Q: What does hybrid DFT (HSE06) give for RbAsH₂ [Pc]?
A: The calculated band gap is 2.64 eV.

Q: What does r²SCAN+rVV10 give for Tl2CdSe2 [P-3m1]?
A: The calculated band gap is 0.00 eV.

Task: estimate the DFT (r2SCAN) result for Cd₆Ti₆TeO₂₀ [P1].
Answer: calculated band gap 3.02 eV

Q: What does hybrid DFT (HSE06) give for cadmium cyanamide [R3̄m]?
A: The calculated band gap is 3.59 eV.

Q: What does DD-RSH-CAM with spin-orbit coupling give for Nowotny–Juza lithium zinc phosphide?
A: The calculated band gap is 2.00 eV.
In the lab, it shows a band gap of 2.04 eV (direct).

Q: What does DFT (r2SCAN) give for LiAuBi [F-43m]?
A: The calculated band gap is 0.00 eV.

Task: estimate the r²SCAN+D4 result for lithium selenide [Pnma].
Answer: calculated band gap 3.95 eV

Q: What does DFT (r2SCAN) give for IrCd₂Zn₃ [R3̄m]?
A: The calculated band gap is 0.00 eV.

Q: What does hybrid DFT (HSE06) give for CuTaTe₅ [I4̄]?
A: The calculated band gap is 0.58 eV.

Q: What does DFT (r2SCAN) give for MnCu₂P₂ [P3̄m1]?
A: The calculated band gap is 0.00 eV.

Task: estimate the DFT-PBEsol result for CsKLa₂O₄ [Pm].
Answer: calculated band gap 3.39 eV

Task: estimate the hybrid DFT (HSE06) result for Na₂SnAs₂ [Cmc2₁].
Answer: calculated band gap 0.44 eV

Q: What does DFT (r2SCAN) give for strontium lanthanum gallate [I4mm]?
A: The calculated band gap is 3.75 eV.

Q: What does hybrid DFT (HSE06) give for rhombohedral boron nitride?
A: The calculated band gap is 5.37 eV.
When it is measured, the optical gap is 5.95 eV (3-layer polytype, 8 K, micro-photoluminescence).

Q: What does hybrid DFT (HSE06) give for Pb(HCO₂)(OH) [P1̄]?
A: The calculated band gap is 4.70 eV.

Task: estimate the DD-r²SCANH with spin-orbit coupling result for KLaSe₂ [P6₃/mmc].
Answer: calculated band gap 3.58 eV